Computed values

Mo3Si2 in P4/mbm, no spin by PBE => V/N 14.4 Å³/atom
Cl₅CoMo in Cmme by r2SCAN+U+rVV10 => V/N 26.2 Å³/atom
BiBr₂CuS in Cmcm, no spin by r2SCAN+rVV10 => calculated energy band gap 0.36 eV
NaWF6 in Immm by r2SCAN+U => calculated energy band gap 1.90 eV
BaTe₃ in P4̄2₁m by r²SCAN => V/N 36.2 Å³/atom
B₂FLi₂NaO₄ in Ibam by r²SCAN => ρ_calc 2.35 g/cm3, cohesive energy 5.47 eV/atom
Co₂FeTi in Fm3̄m by PBE => net magnetic moment μ 1.34 Bohr magnetons per atom
AuCsHg in P6₃/mmc by PBE => heat of formation -0.30 eV/atom
Cu₂F₇NaSr in C2/c by r²SCAN => ρ_calc 4.28 g/cm3, energy relative to competing phases 43 meV/atom, cohesive energy 4.20 eV/atom
B₂MoTi in Amm2 by r²SCAN => ρ_calc 6.70 g/cm3, energy relative to competing phases -16 meV/atom, cohesive energy 6.54 eV/atom, electronic DOS g(EF) 0.17 per eV per atom
Br₆KVW in P312 by r2SCAN+U (remark: the magnetic order is undecided) => highest magnetic moment on any atom 2.61 μ_B, saturation magnetisation μ_0M_s 0.24 T, energy gain of the FM state over the most stable alternative spin configuration -0.1 meV per magnetic atom
MnF2 in Pa-3 by r2SCAN+U => ρ_calc 4.28 g/cm3, energy relative to competing phases 9 meV/atom [experiment: MnF2 (P42/mnm): density 3.98 g/cm³ (given as specific gravity)]
C₂FeO₆Tl in R3̄ by r²SCAN => highest magnetic moment on any atom 3.95 μ_B, saturation magnetisation μ_0M_s 0.00 T, energy gain of the FM state over the most stable alternative spin configuration -29 meV per magnetic atom
BaBe₂O₈V₂ in P1̄ by r2SCAN+rVV10 => V/N 11.4 Å³/atom
AgCrNa₃O₅ in P2₁/m by r2SCAN+U => heat of formation -1.64 eV/atom
O₄ScTa in I4₁/a by PBE => net magnetic moment μ 0.00 Bohr magnetons per atom
BrI₅PdRb₂ in P42₁2 by r2SCAN+rVV10 => net magnetic moment μ 0.00 Bohr magnetons per atom
CeNi₄Sn in F4̄3m by r²SCAN => heat of formation -0.33 eV/atom
Mg₂S₄Sn in I4̄ by r²SCAN => V/N 24.8 Å³/atom
Ir₂Sr₂Zn in Immm by r²SCAN => highest magnetic moment on any atom 0.38 μ_B, saturation magnetisation μ_0M_s 0.00 T, magnitude of the spin polarisation P at the Fermi energy 0.0 %, energy gain of the FM state over the most stable alternative spin configuration -0.3 meV per magnetic atom
F₂N₂S₅ in P1 by r2SCAN+rVV10 => net magnetic moment μ 0.00 Bohr magnetons per atom
CeLa₂O₅ in R3̄m by r²SCAN => ρ_calc 6.75 g/cm3, energy relative to competing phases 6 meV/atom, cohesive energy 6.94 eV/atom
Cs₂HgO₆Se₂ in R3̄m by r²SCAN => net magnetic moment μ 0.00 Bohr magnetons per atom
KCaMoF5 in Pmmm by HSE06 => V/N 20.3 Å³/atom
Sr3Ca3P4 in P3m1 by LAK => net magnetic moment μ 0.00 Bohr magnetons per atom
FeO₄V in Cc by r2SCAN+U => highest magnetic moment on any atom 3.89 μ_B, saturation magnetisation μ_0M_s 0.00 T, energy gain of the FM state over the most stable alternative spin configuration -109.6 meV per magnetic atom [experiment: FeO4V (P-1): ordered moment 4.51 μB (for Fe, the largest of three sites, along the ellipse's major axis, at 2 K, by neutron diffraction)]
Al₄I₃La₈Ni₄ in P6̄m2 by PBEsol, quasi-harmonic to first order => direction-averaged linear CTE at 300 K from PBEsol 12.8 ×10⁻⁶ K⁻¹, average αL (PBEsol, 300–1000 K) 12.7 ×10⁻⁶ K⁻¹, average Grüneisen parameter at 300 K (PBEsol) 0.96
Bi₂Cs₂LiY in P4̄m2 by HSE06 => calculated energy band gap 1.79 eV
CsMgO₄Ta in P1̄ by HSE06 => calculated minimum vertical gap between the valence and conduction bands 5.82 eV
Na₂PS₃ in C2/m by r²SCAN => net magnetic moment μ 0.00 Bohr magnetons per atom
Cs₂F₅Sb in I4mm by HSE06 => calculated minimum vertical gap between the valence and conduction bands 6.00 eV, ρ_calc 3.99 g/cm3, energy relative to competing phases 34 meV/atom
C₆La₂MnSb in R3m by r2SCAN+rVV10 => heat of formation -0.32 eV/atom